Calculated properties

## rock-salt ZnO [Fm-3m, No. 225]
r²SCAN+D3(BJ)-ATM results
remark: without LO-TO splitting
top zone-centre optical mode: 248 cm^-1
expt.: ZnO (P63mc): highest zone-centre phonon = 552 cm⁻¹ (the silent B1 mode, at 10 K, by inelastic neutron scattering, on a single crystal)

## cubic CuPdNiGa intermetallic [F-43m, No. 216]
SevenNet-l3i5 (machine-learned potential) results
remark: without LO-TO splitting
top zone-centre optical mode: 201 cm^-1

## SrCd2As2 [P-3m1]
DFT (PBE) results
remark: without LO-TO splitting
top zone-centre optical mode: 155 cm^-1

## trigonal MgGeN2 [P3m1, No. 156]
RPBE results
remark: without LO-TO splitting
top zone-centre optical mode: 762 cm^-1

## cubic ZrN (zirconium nitride) [F-43m, No. 216], same cell size and shape as NbN
SevenNet-0 (machine-learned potential) results
remark: without LO-TO splitting
top zone-centre optical mode: 445 cm^-1

## cubic PbSrTi2O6 (lead strontium titanium oxide) [Fm-3m, No. 225], same cell size and shape as BaSrTi2O6
MACE-MPA-0 (machine-learned potential) results
remark: without LO-TO splitting
top zone-centre optical mode: 752 cm^-1

## orthorhombic ordered Sn0.5Si0.5O2 [Cmmm, No. 65]
DFT (PBEsol) results
remark: doubtful: two programs disagree under PBEsol; without LO-TO splitting
top zone-centre optical mode: 826 cm^-1

## rhombohedral LuAgF4 (lutetium silver fluoride) [R-3m, No. 166]
SevenNet-0 (machine-learned potential) results
remark: without LO-TO splitting
top zone-centre optical mode: 436 cm^-1

## HfTiZr2Se8 [I-42m]
DFT (PBE) results
remark: without LO-TO splitting
top zone-centre optical mode: 274 cm^-1

## CrB-type HfAl [Cmcm, No. 63]
PET-OMAD-S (machine-learned potential) results
remark: without LO-TO splitting
top zone-centre optical mode: 390 cm^-1

## rhombohedral InGaNSb [R3m, No. 160]
PET-OMat-S (machine-learned potential) results
remark: without LO-TO splitting
top zone-centre optical mode: 506 cm^-1

## GaAlO3 [R32], +0.5% biaxial strain in the (0001) plane
DFT (PBEsol) results
remark: without LO-TO splitting
top zone-centre optical mode: 693 cm^-1

## Zn5S2SeTe2 [I-4m2]
Stillinger-Weber (force field) results
remark: without LO-TO splitting
top zone-centre optical mode: 425 cm^-1

## tetragonal ordered ZrIn1.5Al1.5 [P-4m2, No. 115]
PET-OMAD-S (machine-learned potential) results
remark: without LO-TO splitting
top zone-centre optical mode: 259 cm^-1

## rhombohedral ordered GaP0.6As0.4 [R3m, No. 160], same cell size and shape as Al5P3As2
GFN1-xTB (tight binding) results
remark: without LO-TO splitting
top zone-centre optical mode: 376 cm^-1

## WO3 [Pm-3m], -0.75% biaxial strain in the (001) plane
PET-OMat-S (machine-learned potential) results
remark: without LO-TO splitting
top zone-centre optical mode: 674 cm^-1

## trigonal MnI2 (manganese iodide) [P-3m1, No. 164], pressure: 8 GPa
rev-vdW-DF2 results
remark: not the ground state; without LO-TO splitting
top zone-centre optical mode: 212 cm^-1

## Cd2SeTe [R3m], +1% biaxial strain in the (0001) plane
PET-OMAD-S (machine-learned potential) results
remark: without LO-TO splitting
top zone-centre optical mode: 171 cm^-1

## cubic ordered AgMg0.5Zn0.5H3 [Fm-3m, No. 225]
PET-OMat-S (machine-learned potential) results
remark: without LO-TO splitting
top zone-centre optical mode: 1582 cm^-1

## hexagonal Lu2O3
PBE+D3 results
remark: without LO-TO splitting
top zone-centre optical mode: 524 cm^-1
expt.: Lu2O3 (Ia-3): highest zone-centre phonon = 612 cm⁻¹ (Raman)

## beta-Sn3N4 [P63/m]
DFT (PBE) results
remark: without LO-TO splitting
top zone-centre optical mode: 730 cm^-1

## fluorite-type HgF2
DFT (r2SCAN) results
remark: without LO-TO splitting
top zone-centre optical mode: 245 cm^-1

## Cd2AsBr [P3m1]
AM05 results
remark: without LO-TO splitting
top zone-centre optical mode: 217 cm^-1

## Si [Ia-3], -1.5% biaxial strain in the (001) plane
EDIP (force field) results
remark: without LO-TO splitting
top zone-centre optical mode: 558 cm^-1
expt.: unstrained Si (Fd-3m): highest zone-centre phonon = 520 cm⁻¹ (Raman scattering)